Compound  Symmetry  lab value  Method  Theoretical band gap [eV]
CaEuF₄  No. 141  -  HSE06  2.70
CaPt₅Zn₂  No. 139  -  r2SCAN  0.00
CaMg₄O₅  No. 12  -  HSE06  6.08
MgZrF6  Fm-3m  -  DD-r²SCANH with spin-orbit coupling  13.51
Ba₄MgHgP₄  No. 8  -  r²SCAN+rVV10  0.87
K₁₀Pd₅Cl₂₄  No. 99  -  HSEsol  1.90
I₂O₅  No. 7  -  HSE06  4.46
CsRb₂OCl  No. 140  -  an optimally tuned hybrid with spin-orbit coupling  2.84
Cu₃TiTe₂  No. 166  -  HSE06+D3  0.00
RbKBiAs  No. 19  -  HSE06  1.00
K7TaAs4  Pmn21  band gap 1.8 eV  HSEsol  1.79
C₅H₁₀PN  No. 8  -  r²SCAN+D4  4.23
NbTeBr₃  No. 13  -  HSE06  1.55
NiInCl3  Pnma  -  r²SCAN+U+rVV10  1.75
Cr₂O₃F  No. 63  -  r²SCAN+U  0.00
TlMn2CrO6  Cmcm  -  r²SCAN+rVV10  1.67